| crystal | space group | system | functional | remark | calculated band-gap energy [eV] | experiment |
|---|---|---|---|---|---|---|
| ZnSb2 | #15 | - | HSE06 | - | 0.35 | - |
| Au2PtCa5 | #55 | - | r2SCAN | - | 0.00 | - |
| Cd2Si3Se7S | P1 | - | HSE06 | - | 2.91 | - |
| Sn3CuBiTe5 | #156 | - | r2SCANh | - | 0.43 | - |
| Tb4Ba3O9 | #4 | - | HSE06 | 4f levels left out | 4.68 | - |
| Ti4GaLa5O17 | #58 | - | DD-r2SCANH with spin-orbit coupling | - | 4.78 | - |
| TiCaO3 | #148 | - | HSE06 | - | 5.43 | TiCaO3 (Pnma): band gap 3.2 eV (powder, 295 K, UV-vis absorption) |
| NaGeTe2 | #10 | - | r2SCAN | - | 0.00 | - |
| alpha-PbO2-type SnO2 | #60 | - | DD-r2SCANH with spin-orbit coupling | - | 4.20 | SnO2 (Pbcn): band gap 3.74 eV (film, optical transmission) |
| In2Zn4LiNaTe8 | #111 | - | HSE06 | - | 1.97 | - |
| In5Pt3Cs3 | #187 | - | r2SCAN | - | 0.00 | - |
| Cd4ZnS5 | I-4 | - | G0W0 with spin-orbit coupling | - | 2.52 | - |
| Th2Bi2O6Se | #58 | - | HSE06 | - | 1.24 | - |
| Sc3Al8Ge | Pmmm | no spin | r2SCAN | - | 0.00 | - |
| Al4GeSiAs4 | #160 | - | HSE06 | - | 1.17 | - |
| MgSnAsP | Pna21 | - | HSE06 | - | 1.69 | - |